DFT results

In the lab, Bi8Te9 (R-3m) shows a volume of 34.02 Å³/atom (diffraction). When Bi8Te9 (R-3m) is calculated with PBE+D3(BJ), the V/N is 33.7 Å^3/atom.
We ran DFT (r2SCAN) on PtPdNi2Si4 (Pm) ((001) in-plane biaxial strain of +1.6%) and found that its calculated VBM–CBM gap is 0.00 eV.